DFT results

With r²SCAN, we obtain for an Al$_{Mn}$ center in L21 MnCo$_{2}$Ge (1 in 8) a density of states within about 0.4 eV of the Fermi level of 0.371 states/eV per atom, a net spin moment of the cell of 36.3 μB and a largest spin moment on one atom of 3.284 μB.

Calculations on the (100) surface of Hf2Ga2Al (Fdd2) (9.3 Å film) with HSE06 yield a calculated band gap of 0.0 eV.

Calculations on intermetallic V$_{2}$Al$_{3}$ (C2/m, No. 12) with optPBE-vdW yield a bulk modulus of 125 GPa.

With r²SCAN, we obtain for wolframite-type FeMoO₄ a formation energy of -1.9 eV/atom. In experiments on FeMoO4 (C2/m), the formation enthalpy is -1060 kJ/mol (298 K, Kubaschewski's thermochemical tables).

Calculations on the (001) facet of cobalt ruthenium phosphide CoRuP$_{2}$ (P2$_{1}$/m, No. 11) (11.5 Å film) with r2SCAN+rVV10 (remark: doubtful) yield a density of states within about 0.2 eV of the Fermi level of 0.442 states/eV per atom.

Calculations on a Cd$_{Cu}$ center in intermetallic ZrAuCu (P$\bar{6}$m2, No. 187) (1 in 12) with SOGGA11 yield a density of states within about 0.4 eV of the Fermi level of 0.607 states/eV per atom.

With r2SCAN+rVV10, we obtain for a (110)-oriented intermetallic LiTaCoGa surface (F$\bar{4}$3m, No. 216) (10.3 Å film) a work function of 3.5 eV.

Calculations on a (100) thin film of tantalum tungsten titanium carbide Ta$_{2}$WTiC$_{4}$ (about 9 Å thick, with Hf for the outermost Ti) with r²SCAN yield a work function of 3.4 eV.